First-principles data

DFT (PBE) gives YInSi2O7 [C2] (-3% axial strain in the [001] direction) a longest distance from In to its first shell of neighbours of 2.215 Å and a mean transverse strain of 1.018 %. DFT (r2SCAN) predicts that Sc2In2Al3N7 [R3m] (-2% (0001) biaxial strain) has a lattice constant a of 3.023 Å, a lattice constant c of 53.57 Å, a density of 5.859 g/cm³, a mean distance to the nearest neighbour of 2.131 Å, a shortest distance from N to its first shell of neighbours of 2.064 Å and a longest distance from N to its first shell of neighbours of 2.276 Å. DFT (r2SCAN) predicts that MnPSe3 [C2/m] (cell parameters taken from MnPS3) has a largest spin moment on one atom of 4.245 μB. Experiment gives unstrained MnPSe3 (R-3) an ordered moment of 4.74 μB (for Mn, 4.2 K, neutron powder diffraction). DFT (LDA) predicts that MgTiO3 [Imma] has a hole mass (harmonic mean over directions) of 0.941 m_e. SCAN gives Y2SiWO8 [I-4] (remark: doubtful) a hole mass (harmonic mean over directions) of 3.711 m_e. DFT (PBEsol) predicts that vacancy-ordered double perovskite Rb2SnCl6 [Fm-3m] (+3% uniaxial strain along [110], other dimensions held) has a static dielectric constant of 9.0. DFT (PBEsol) predicts that Zr3Hf [Pm-3m] (remark: without LO-TO splitting) has a highest zone-center phonon of 180 cm⁻¹. DFT (PBE) gives AgCuHgI4 [P222] (remark: doubtful) an electron effective mass of 0.29 electron masses. DFT (r2SCAN) predicts that InCuO [C2/c] (remark: doubtful: it includes the strain energy of another functional's geometry) has a formation energy of -0.54 eV per atom. GW (G0W0@PBE) predicts that B1 PbTe (-1.5% (110) biaxial strain) has a computed smallest direct gap of 1.077 eV. Experiment gives unstrained PbTe (rocksalt, Fm-3m) a smallest direct gap of 0.32 eV (300 K, direct). WC gives rhombohedral Sb [R-3m] (+1.5% (0001) biaxial strain) (remark: without LO-TO splitting) a highest zone-center phonon of 132 cm⁻¹. As measured, unstrained Sb (rhombohedral beta-phase (grey arsenic type), R-3m) has a highest zone-centre phonon of 149.2 cm⁻¹ (Raman spectroscopy). DFT (LDA) predicts that a sheet of NiSnO2Cl2 (+1.5% uniaxial strain along a shortest lattice vector, other dimensions held) has a magnetic moment of 0.33 μB per atom. SCAN predicts that NaLi2CuTiSe4 [P-42m] has a computed smallest direct gap of 2.090 eV. PET-MAD-S 1.6+D3(BJ) (machine-learned potential) predicts that Al2Ga4P3As3 [P1] (-3% axial strain in the [010] direction) has a volume of 20.9 Å³ per atom. DFT (PBEsol) predicts that Pb2HfTiO6 [P4mm] (+1.6% equibiaxial strain in (110), other strain components zero) has a hole mass (harmonic mean over directions) of 0.543 m_e, an energy relative to the unstrained cell of 5.219 meV/atom and a mean in-plane stress, positive in tension of 4.135 GPa. PBE+D3(BJ) gives MoReS2Te2 [P-6m2] a density of states within about 0.2 eV of the Fermi level of 0.427 states/eV per atom. DFT (PBE) gives Fe2Ga3Al3 [P2/m] (+0.5% (001) biaxial strain) an energy relative to the unstrained cell of 0.466 meV/atom and a mean in-plane stress, positive in tension of 0.988 GPa. DFT (PBE) predicts that Mg3Pd3As4 [P-43m] (+1.6% uniaxial strain along [111], other dimensions held) has a density of states within about 0.2 eV of the Fermi level of 0.538 states/eV per atom. DFT (PBEsol) gives Co2PtPdSi2 [P-4m2] (+4.5% uniaxial strain along [001], other dimensions held) a density of states within about 0.2 eV of the Fermi level of 0.550 states/eV per atom, an energy relative to the unstrained cell of 26.99 meV/atom and a uniaxial stress, positive in tension of 13.25 GPa. PET-MAD-S 1.6 (machine-learned potential) gives rutile MgF2 [P42/mnm] an energy relative to the Imma structure of -162.1 meV/atom. PET-OMAD-S (machine-learned potential) predicts that ZnGeN2 [R-3m] has a shear modulus (Hill average) of 103.4 GPa, a Young's modulus (Hill average) of 266.8 GPa, an elastic constant C11 of 455.0 GPa, an elastic constant C12 of 124.6 GPa, an elastic constant C13 of 80.59 GPa and an elastic constant C33 of 433.7 GPa. DFT (PBE) predicts that Pb2ZrHfO6 [Pmm2] has a volume of 14.7 Å³ per atom. EAM (force field) gives Pt5AgCu3Al3 [P2/m] (-1% biaxial strain in the (100) plane) (remark: doubtful: it relaxed to a cell whose proportions differ from the given one's by over 8%) a volume of 14.0 Å³ per atom. DFT (PBE) gives SnGe3Se4 [Pm] (-0.75% axial strain in the [010] direction) a computed smallest direct gap of 0.841 eV. DFT (LDA) predicts that Cd2Zn3S3Se2 [R3m] (remark: doubtful: it includes the strain energy of another functional's geometry) has a formation energy of -0.69 eV per atom. DFT (PBE) gives Hf3NbFe8 [P3m1] (+0.8% axial strain in the [0001] direction) a lattice constant a of 4.895 Å, a lattice constant c of 8.046 Å, a density of 10.69 g/cm³, a mean distance to the nearest neighbour of 2.577 Å, a shortest distance from Hf to its first shell of neighbours of 2.840 Å and a longest distance from Hf to its first shell of neighbours of 3.037 Å. DFT (r2SCAN) gives Cd2AsCl [P-6m2] a volume of 24.2 Å³ per atom. SevenNet-0 (machine-learned potential) predicts that ScTaO4 [P21/c] has a volume of 12.0 Å³ per atom. DFT (r2SCAN) gives TiRuIrAl [P4mm] (-1.5% axial strain in the [001] direction) an energy relative to the unstrained cell of 3.981 meV/atom and a uniaxial stress, positive in tension of -6.066 GPa. DFT (PBEsol) predicts that HfCo4Al8 [I4/mmm] has a density of states within about 0.4 eV of the Fermi level of 0.629 states/eV per atom. SevenNet-0 (machine-learned potential) gives CsCu2Cl3 [Cmcm] a formation energy of -1.04 eV per atom. PET-OMAD-S (machine-learned potential) gives Al2NP [P-4m2] an elastic constant C44 of 77.46 GPa, a Poisson's ratio (Hill average) of 0.274, a Vickers hardness (empirical estimate) of 9.869 GPa, a longitudinal speed of sound in a polycrystal of 8.692 km/s, a transverse speed of sound in a polycrystal of 4.849 km/s and an elastic Debye temperature of 655.0 K.